DFT results

PdAsPo [P213] by r2SCAN+rVV10 → calculated band gap 0.00 eV
Hg2IF3 [Cm] by r2SCAN+D4 → calculated band gap 1.07 eV
NaPb2BiO6 [R3] by HSE06 → calculated band gap 1.56 eV
NaTl(IO3)2 [R3] by r2SCAN → calculated band gap 3.49 eV
Na3As-type Na3Sb by HSE06 → calculated band gap 1.04 eV [measured: band gap 1.1 eV (hexagonal, Na3As type, n-type)]
InGa2P4H3 [Cmc2_1] by HSE06 → calculated band gap 2.16 eV
AgTi2(AsO4)3 [R-3c] by r2SCAN → calculated band gap 2.15 eV
double perovskite Cs2NaBiBr6 by HSE06 → calculated band gap 3.87 eV
NaAgI2 [Pmn2_1] by DD-RSH-CAM with spin-orbit coupling → calculated band gap 4.60 eV
BiNbS2 [R3m] by r2SCAN → calculated band gap 0.00 eV
Ba15Be4O12Te7 [P-3m1] by HSE06 → calculated band gap 1.55 eV
Bi2MgI2 [R-3m] by r2SCAN → calculated band gap 0.84 eV
Cs2InF5 [P4/mmm] by HSE06 → calculated band gap 7.09 eV
Tl2VO2F3 [Cm] by HSE06 → calculated band gap 3.59 eV
LiBeH2(BH4) [C2] by HSE06 → calculated band gap 5.72 eV
K2Te3 [Pnma] by r2SCAN+rVV10 → calculated band gap 0.82 eV
Bi2OS2 [P4/nmm] by HSE06 → calculated band gap 1.28 eV [measured: optical gap 0.99 eV (from a Tauc plot that assumes a direct transition, at an unstated temperature, by diffuse reflectance, on a powder)]
LiAlAs2O7 [C2] by HSE06 → calculated band gap 5.65 eV
SrCuTeF [P2_1/m] by r2SCAN → calculated band gap 1.89 eV
Nb5Pd4As4 [I4/m] by r2SCAN → calculated band gap 0.00 eV
CrSI [Pmmn] by HSE06 → calculated band gap 1.36 eV
cubic RbMgF3 by HSE06 → calculated band gap 9.46 eV
YZrNi2Ge4 [Immm] by r2SCAN → calculated band gap 0.00 eV
LaIO4 [Pc] by HSE06 → calculated band gap 3.38 eV